DFT results

r²SCAN gives Hf2V3Re (P63/mmc) a ρ of 11.80 g/cm^3, a cohesion energy of 5.97 eV atom⁻¹ and a D(EF) of 1.209 per eV per atom.

r²SCAN+rVV10 predicts that GeSi11C12 (Pm) has a theoretical band gap with SOC of 2.48 eV.

r²SCAN+rVV10 predicts that the (1 1 0) orthorhombic BeCdTe2 surface (Pca21, orthorhombic) has a surface energy γ of 0.45 J m-2.

r²SCAN predicts that tetragonal GeSiSn2 (I-42d, tetragonal) has a volume of 27.9 Å^3/atom.

r²SCAN gives monoclinic B5Ba10CuN12 (C2/m, monoclinic) a high-frequency dielectric constant ε∞ (r2SCAN) of 5.12.

r²SCAN gives rhombohedral Al3C3Y (R3m, rhombohedral) a modulus of elasticity in shear of 131 GPa and an elastic modulus of 311 GPa.

DD-r²SCANH with spin-orbit coupling predicts that cubic CaMgTe2 (Fd-3m, cubic) has a DD-r²SCANH Eg(min. direct) − Eg(fundamental) of 0.00 eV.

r²SCAN gives rhombohedral Al3Sc2W (R-3m, rhombohedral) a volume of 18.0 Å^3/atom.

HSE06 gives orthorhombic La2O7SrW (Cmcm, orthorhombic) a theoretical smallest direct gap of 3.16 eV, a ρ of 6.61 g/cm^3 and an energy above the convex hull of competing phases of 54 meV atom⁻¹.

r²SCAN gives Fe2Ni3Al (Cmcm) a magnetic moment per atom of 1.19 μB per atom.

r²SCAN+rVV10 gives triclinic Cd3Hf3Mg5O16Sn (P1, triclinic) a volume of 12.4 Å^3/atom.

HSE06 gives Bi2O3 (R3) a theoretical band gap of 3.24 eV. Experiment gives Bi2O3 (α, monoclinic, P21/c) a band gap of 2.85 eV.

r²SCAN predicts that B20 CoSi (P213) has a fluorine adsorption energy calculated with the r²SCAN functional of -1.20 eV.

r²SCAN gives the (0 1 0) orthorhombic SbSnY2 surface (Cmcm, orthorhombic) a surface energy γ of 0.65 J m-2.

r²SCAN gives cubic Cu12Si (Im-3, cubic) a volume of 11.8 Å^3/atom.

r²SCAN predicts that orthorhombic Al2BeO4 (Imma, orthorhombic) has a volume of 8.2 Å^3/atom. As measured, Al2BeO4 (Pnma) has a volume of 8.14 Å³/atom (diffraction).

r²SCAN predicts that the (0 0 1) orthorhombic CaNd2Os3Si9 surface (Cmmm, orthorhombic) has a work function of 2.58 eV.

r²SCAN gives monoclinic Hf2Lu4Na3O12Rb (C2/m, monoclinic) a formation enthalpy of -3.23 eV atom⁻¹.

r²SCAN predicts that cubic O7PaSiV (P213, cubic) has a modulus of elasticity in shear of 30 GPa and an elastic modulus of 81 GPa.

r²SCAN+U predicts that triclinic In3NiO16V4 (P-1, triclinic) (remark: the magnetic order is undecided) has a magnetic moment per atom of 0.04 μB per atom.

r²SCAN predicts that orthorhombic C5Mo3Zr2 (Cmcm, orthorhombic) has a volume of 11.2 Å^3/atom.

r²SCAN+rVV10 gives CsLi2Bi (R-3m) a modulus of elasticity in shear of 12 GPa and an elastic modulus of 28 GPa.

r²SCAN+rVV10 gives hexagonal Bi2Pd2PtSb (P63/mmc, hexagonal) a formation enthalpy of -0.33 eV atom⁻¹.

r²SCAN gives orthorhombic CdI4InLi (Pnma, orthorhombic) a modulus of elasticity in shear of 8 GPa and an elastic modulus of 19 GPa.